DFT results

ZnFeV (#156) was studied in r²SCAN, where its reflectance at 450 nm equals 54 %, its reflectance at 550 nm equals 59 %, its reflectance at 633 nm equals 57 % and its reflectance at 650 nm equals 57 %.
Pu3RhNa4S8 (#166) was studied in r²SCAN, where its electron eff. mass (ab plane) equals 0.51 m₀ and its electron effective mass along c equals 0.93 m₀.
PtPd9La3B2 (#164) was studied in r²SCAN, where its average Bader volume of La equals 20.8 Å³, its average Bader volume of Pd equals 19.3 Å³, its average Bader volume of Pt equals 23.1 Å³ and its average Bader volume of B equals 6.8 Å³.
PtNi3Ca2Sb4 (#115) was studied in r²SCAN, where its average Bader volume of Ca equals 14.3 Å³, its average Bader volume of Ni equals 16.2 Å³, its average Bader volume of Pt equals 24.6 Å³ and its average Bader volume of Sb equals 25.5 Å³.
Within r2SCAN+rVV10, SbTeSe3 (P21/m) is found to have an antimony electric field gradient (Vzz) of -22.5 ×10²¹ V/m², an antimony electric field gradient (EFG) asymmetry parameter of 0.07, a magnitude of CQ(Sb) of 296 MHz, a maximum antimony nuclear quadrupole resonance (NQR) frequency of 88.6 MHz, a tellurium electric field gradient (Vzz) of -59.6 ×10²¹ V/m² and a tellurium electric field gradient (EFG) asymmetry parameter of 0.10.
ReWScO8 (#156) was studied in r2SCAN+rVV10, where its electron eff. mass (ab plane) equals 1.8 m₀ and its electron effective mass along c equals 39 m₀.
Within r²SCAN, Pd2Zr6O (#14) is found to have a Zr 4d partial density of states at the Fermi level per eV per Zr atom of 0.78, a Pd 4d partial density of states at the Fermi level per eV per Pd atom of 0.16 and an O 2p partial density of states at the Fermi level per eV per O atom of 0.044.
InMnYSe3 (#63) was studied in r2SCAN+rVV10, where its indium electric field gradient (Vzz) equals 1.82 ×10²¹ V/m², its indium electric field gradient (EFG) asymmetry parameter equals 0.09, its magnitude of CQ(In) equals 34.0 MHz and its maximum indium nuclear quadrupole resonance (NQR) frequency equals 5.66 MHz.
ErPrK2Se4 (#10) was studied in r2SCAN+rVV10 shifted to the HSE06 gap, where its refractive index at 589 nm normal to the ab plane equals 2.32, its index of refraction along b at a wavelength of 589 nm equals 2.51 and its refractive index along the a axis at 589 nm equals 2.52.
Within r²SCAN, Gd2SiO7C (#2) is found to have a C45 of 14.3 GPa, a C46 of 3.6 GPa and a C56 of 2.2 GPa.
Within r2SCAN+rVV10, PaTbSr2S6 (#14) is found to have a shortest Pa–S distance of 2.63 Å, a shortest Tb–S distance of 2.71 Å and a shortest Sr–S distance of 2.97 Å.
Within r2SCAN+rVV10, HgCeCsTe3 (#63) is found to have an average Bader charge of Cs of 0.78 e, an average Bader charge of Ce of 1.71 e, an average Bader charge of Hg of 0.02 e and an average Bader charge of Te of -0.84 e.
cadmium thiogermanate (#9) was studied in HSE, where its calculated band gap equals 2.4 eV. In experiments on Cd4GeS6 (Cc), the band gap is 2.52 eV.
InMgSc2 (#63) was studied in r²SCAN, where its C11 equals 87.7 GPa, its C12 equals 59.2 GPa, its C13 equals 43.0 GPa, its C22 equals 116 GPa, its C23 equals 18.9 GPa and its C33 equals 125 GPa.
Within r²SCAN, Au6Ag2Pt (#12) is found to have a reflectance at 450 nm of 52 %, a reflectance at 550 nm of 58 %, a reflectance at 633 nm of 64 % and a reflectance at 650 nm of 65 %.
Within r²SCAN, ScPd6Sb2 (C2/m) is found to have a C46 of 8.8 GPa.
Within r²SCAN, AgPt4Pd5 (#123) is found to have a density of states at the Fermi level of 1.33 per eV per atom.
Within r2SCAN+rVV10, BiAuSr (#194) is found to have a real part of the dielectric constant at a wavelength of 633 nm of 15 and an imaginary part of the dielectric function at 633 nm of 29.
Within r²SCAN, TlKF2 (#11) is found to have a shortest Tl–F distance of 2.44 Å and a shortest K–F distance of 2.66 Å.
Within r2SCAN+U, VMnF4 (#65) is found to have a local magnetic moment on Mn of 4.27 μ_B and a local magnetic moment on V of -2.28 μ_B.
Within r²SCAN, NaCa2AsO (P4/mmm) is found to have an energy above the hull (EAH) of 50 meV atom⁻¹, a cohesive energy of the solid of 4.06 eV atom⁻¹ and a crystallographic density Dx of 3.33 g/cm3.
Within r2SCAN+U, MnCsP4O12 (#4) is found to have a V/N of 14 Å³/atom. As measured, MnCsP4O12 (P21) has a volume of 14.21 Å³/atom (diffraction).
Within r²SCAN, RuHfBa2O6 (#225) is found to have a calculated Eg (with SOC) of 0.00 eV.
Within r2SCAN+rVV10, Zn2CdCs2S4 (#12) is found to have a DOS effective mass md* of the conduction band of 0.27 m₀, an effective density of states for electrons at T = 300 K of 3.6e+18 cm^-3, an energy of the next conduction band above the lowest one of 0.60 eV, a hole effective mass mp* of 1.1 m₀, a valence band DOS mass of 3.1 m₀ and an effective density of states in the valence band at 300 K of 1.4e+20 cm^-3.
Within r2SCAN+rVV10, PuPa2Rb2Te6 (#12) is found to have a DOS(EF) (with SOC) of 0.98 per eV per atom.
InLi3As2 (#72) was studied in r²SCAN, where its energy above the hull (EAH) equals 58 meV atom⁻¹, its cohesive energy of the solid equals 2.77 eV atom⁻¹ and its crystallographic density Dx equals 3.95 g/cm3.
AlFe2Ge (#221) was studied in r²SCAN, where its Fe 3d partial density of states at the Fermi level per eV per Fe atom equals 0.61, its Al 3p partial density of states at the Fermi level per eV per Al atom equals 0.073, its Ge 4s partial density of states at the Fermi level per eV per Ge atom equals 0.006 and its Ge 4p partial density of states at the Fermi level per eV per Ge atom equals 0.067.
LaAgAl2 (R-3m) was studied in r²SCAN, where its number of electrons in occupied 5d states per La atom equals 2.4, its DOS-weighted average of E − EF over occupied La 5d states equals -1.96 eV, its number of electrons in occupied 4f states per La atom equals 0.1, its DOS-weighted average of E − EF over occupied La 4f states equals -1.44 eV, its number of electrons in occupied 4d states per Ag atom equals 9.7 and its DOS-weighted average of E − EF over occupied Ag 4d states equals -5.48 eV.
Zn5Eu (#191) was studied in r²SCAN, where its reflectance at 450 nm equals 62 %, its reflectance at 550 nm equals 57 %, its reflectance at 633 nm equals 58 % and its reflectance at 650 nm equals 58 %.
Within r2SCAN+U, ZnNiF4 (Cmmm) is found to have an average electron effective mass of 0.48 m₀.
Ga2Ca3Si2 (#12) was studied in r²SCAN, where its position of the reflectivity dip equals 530 nm and its reflectance at the dip minimum equals 38 %.
Within r²SCAN, Au5MgGe (#123) is found to have an interband ε2 at 0.5 eV of 70, an interband ε2 at 0.75 eV of 50, an interband ε2 at 1 eV of 37, an interband ε2 at 1.25 eV of 18, an interband ε2 at 1.5 eV of 13 and an interband ε2 at 2 eV of 10.